DFT results

At the EAM (force field) level, Ni2Al (space group Pnma, No. 62) (remark: doubtful: it relaxed to a cell whose proportions differ from the given one's by over 8%) shows a volume of 12.6 Å³ per atom.

According to HSE06+D3, Zr4N4BrClI2 (space group Fmm2, No. 42) has a volume of 22.9 Å³ per atom.

At the rev-vdW-DF2 level, Sr6Te2SeI6 (space group C2/m, No. 12) shows a volume of 40.6 Å³ per atom.

At the PET-OMat-S (machine-learned potential) level, Ba3Sr2CaPd3Ag3 (space group C2, No. 5) shows a volume of 31.4 Å³ per atom.

According to r2SCAN, RbLiTe (space group P4/nmm, No. 129) has a volume of 32.6 Å³ per atom.

According to r2SCAN, Ti4CuZn (space group P4/mmm, No. 123) has a volume of 15.6 Å³ per atom.

According to SevenNet-0 (machine-learned potential), YZnAsO (space group R-3m, No. 166) has a volume of 17.8 Å³ per atom.

According to r2SCAN, Y4SiGeS2 (space group I-4m2, No. 119) has a volume of 23.4 Å³ per atom.

At the MACE-MPA-0 (machine-learned potential) level, LaZnSi (space group F222) shows a volume of 22.4 Å³ per atom.

According to PET-OMat-S (machine-learned potential), FeCo3Pt2Ni6 (space group Immm) has a volume of 11.8 Å³ per atom.

At the r2SCAN level, NbCr6SnGe5 (space group P-6m2) shows a volume of 14.3 Å³ per atom.

At the PBEsol level, V8Mo (space group I4/mmm) shows a volume of 13.2 Å³ per atom.

At the SevenNet-0 (machine-learned potential) level, Ba2NbSnO6 (space group Fm-3m, No. 225) shows a volume of 15.0 Å³ per atom.

At the MACE-MPA-0 (machine-learned potential) level, Si5Ge3Sn2 (space group Cm, No. 8) shows a volume of 23.8 Å³ per atom.

According to PBEsol, Cu2CdSiSe3Te (space group Cm) has a volume of 23.3 Å³ per atom.

According to PBEsol, MnNb2Ge (space group Ama2, No. 40) has a volume of 14.8 Å³ per atom.

According to PBEsol, In3GaAs2Sb2 (space group Amm2, No. 38) has a volume of 29.9 Å³ per atom.

According to r2SCAN, Fe2CoPt5Ni4 (space group P1, No. 1) has a volume of 13.1 Å³ per atom.

At the PET-MAD-S 1.6 (machine-learned potential) level, Ba2Ru2AsPF2 (space group Imma, No. 74) shows a volume of 20.1 Å³ per atom.

According to MACE-MPA-0 (machine-learned potential), SrVCoP2 (space group I-4m2, No. 119) has a volume of 18.0 Å³ per atom.

According to r2SCAN+rVV10, Rb2MgCl2I2 (space group I4/mmm) has a volume of 33.0 Å³ per atom.

At the PBEsol level, Zn4Cd3InGa4 (space group I4mm) shows a volume of 18.5 Å³ per atom.

At the r2SCAN level, SrCoNi2 (space group R-3m) shows a volume of 18.6 Å³ per atom.

At the PET-OMAD-S (machine-learned potential) level, Sn6Te5 (space group C2/m, No. 12) shows a volume of 30.3 Å³ per atom.

According to r2SCAN, ScPd5Zn4 (space group P4/mmm, No. 123) has a volume of 14.7 Å³ per atom.

According to PBEsol, Ca5S4Se (space group C2/m) has a volume of 23.0 Å³ per atom.

According to r2SCAN, CaLaIr4As4 (space group P4/mmm, No. 123) has a volume of 19.4 Å³ per atom.

In experiments on Li3As (P63/mmc), the volume is 16.27 Å³/atom (diffraction). At the PBEsol level, Li3As (space group P63/mmc, No. 194) shows a volume of 16.0 Å³ per atom.

According to r2SCAN, TiPtSi2 (space group Pmn21, No. 31) has a volume of 14.4 Å³ per atom.

According to r2SCAN+D3(BJ)-ATM, Mg2InN (space group R-3m, No. 166) has a volume of 16.7 Å³ per atom.

According to PBEsol, In4Sn4Bi3Sb (space group P3m1) has a volume of 29.1 Å³ per atom.

According to PBEsol, K2CdGeSe2S2 (space group C2, No. 5) has a volume of 25.3 Å³ per atom.